Calculations on In5GaP5As (P3m1) with rSCAN yield a calculated minimum direct band gap of 0.493 eV. With r²SCAN0, we obtain for cubic LiHfPdGa (F-43m) a calculated minimum direct band gap of 2.611 eV. Calculations on tetragonal Ba2HfSe4 (I4/mmm) with PBEsol+D3(BJ) yield a calculated minimum direct band gap of 0.406 eV. With LDA, we obtain for CsRbP2F8 (C2) (on the lattice of CsRbAs2F8) a calculated minimum direct band gap of 4.674 eV. With PBEsol, we obtain for trigonal Ca3S2Te (P-3m1) a calculated minimum direct band gap of 1.896 eV. Calculations on Pb3HgS2Te2 (P3m1) with LAK yield a calculated minimum direct band gap of 0.972 eV. With LC-ωPBE, we obtain for hexagonal LaInS2 (P63/mmc) a calculated minimum direct band gap of 6.848 eV. Calculations on Al3PSb2 (Pmm2) (on the lattice of Ga3PSb2) with LDA yield a calculated minimum direct band gap of 0.413 eV. Calculations on tetragonal Sr3CaCl8 (I4/mmm) with r²SCAN+D3(BJ)-ATM yield a calculated minimum direct band gap of 5.699 eV. Calculations on gamma-Ge3N4 (Fd-3m) with GW (G₀W₀@HSE06) yield a calculated minimum direct band gap of 3.691 eV. With HSE06, we obtain for tetragonal ScAl5N6 (P-4m2) (biaxially strained by +1.6% in the (110) plane, cell otherwise fixed) a calculated minimum direct band gap of 3.918 eV. With evGW0@PBEsol, we obtain for tetragonal Cs2Rb2OIBr (I4mm) a calculated minimum direct band gap of 2.828 eV. With LDA, we obtain for hexagonal LiBa2AgAs2 (P-6m2) (with the lattice vectors of LiBa2AgP2) a calculated minimum direct band gap of 0.430 eV. Calculations on trigonal InSiTe3 (P-31m) (biaxially strained by +2.4% in the (0001) plane, cell otherwise fixed) with r2SCAN yield a calculated minimum direct band gap of 0.996 eV. Calculations on tetragonal In2SSe2 (I41md) with PBEsol+D3 yield a calculated minimum direct band gap of 1.363 eV. Calculations on cinnabar mercury telluride (sheared by +2.4% between the [11-20] and [0001] axes) with optB88-vdW yield a calculated minimum direct band gap of 0.543 eV. When unstrained HgTe (F-43m) is measured, the band gap is 0 eV (a semimetal, at an unstated temperature).